Computed values

ordered Zn$_{0.5}$Cd$_{0.5}$Se (P$\bar{4}$m2, No. 115) | DFT-PBE | V/N 26.6 A^3/atom
Pb2SeSO6 (Pm, no. 6) | optB88-vdW | V/N 15.8 A^3/atom
C54 titanium disilicide (Fddd, No. 70) | DFT-PBEsol | V/N 13.8 A^3/atom [experiment: volume = 14.14 Å³/atom (diffraction)]
BN (P-6m2) | DFT (LDA) | V/N 8.6 A^3/atom [experiment: BN (F-43m): volume = 5.91 Å³/atom (diffraction)]
ordered Sn$_{0.1}$Si$_{0.4}$Ge$_{0.5}$ (Cm, No. 8) | PET-OMAD-S (machine-learned potential) | V/N 22.5 A^3/atom
Hf$_2$VNbN$_4$ (Pmm2, No. 25) | MACE-MPA-0 (machine-learned potential) | V/N 10.8 A^3/atom
In$_2$Ga$_6$As$_5$N$_3$ (Pm, No. 6) | PET-MAD-S 1.6 (machine-learned potential) | V/N 18.9 A^3/atom
TiNbSiGe (Cm) | DFT-r2SCAN | V/N 15.8 A^3/atom
ruthenium metal (Cmcm, No. 63) | DFT-PBEsol | V/N 13.3 A^3/atom [experiment: Ru (P63/mmc): volume = 13.57 Å³/atom (diffraction)]
Ga$_3$AlAs$_3$N (Pm, No. 6) | PET-OMAD-S (machine-learned potential) | V/N 19.3 A^3/atom
RuNiSnSi (Pmn2$_1$, No. 31) | DFT-r2SCAN | V/N 15.6 A^3/atom
In$_2$AlP$_3$ (P$\bar{3}$m1, No. 164) | DFT-PBEsol | V/N 18.9 A^3/atom
V2HfSi (Fm-3m) | DFT-PBEsol (remark: doubtful) | V/N 14.3 A^3/atom
ZrSn3C4 (P-43m) | PET-OMAD-S (machine-learned potential) | V/N 16.1 A^3/atom
Zn$_2$Sc$_3$GaO$_8$ (R$\bar{3}$m, No. 166) | r²SCAN+D3(BJ) | V/N 11.4 A^3/atom
Be2Si2AsP3 (Pm) | DFT-PBEsol | V/N 17.0 A^3/atom
InScZnO$_4$ (R3m, No. 160) | DFT-PBEsol | V/N 12.5 A^3/atom
ordered Hg$_{0.5}$Mg$_{0.5}$Te (R3m, No. 160) | SevenNet-0+D3(BJ) (machine-learned potential) | V/N 34.0 A^3/atom
ordered InP$_{0.5}$Sb$_{0.5}$ (P$\bar{4}$m2, No. 115) | PET-MAD-S 1.6 (machine-learned potential) | V/N 30.1 A^3/atom
vanadium(III) oxide bromide (Pmmn, No. 59) | PBE+D3(BJ) | V/N 17.7 A^3/atom [experiment: volume = 17.92 Å³/atom (diffraction)]
La$_2$Al$_3$Ru (R$\bar{3}$m, No. 166) | DFT-PBE | V/N 21.0 A^3/atom
RbInTe$_2$ (I4/mcm, No. 140) | DFT-r2SCAN | V/N 37.5 A^3/atom
Ga$_2$Al$_2$P$_3$As (Cm, No. 8) | GFN1-xTB (tight binding) | V/N 22.0 A^3/atom
In2AlGaP4 (Cm) | DFT-PBE | V/N 23.5 A^3/atom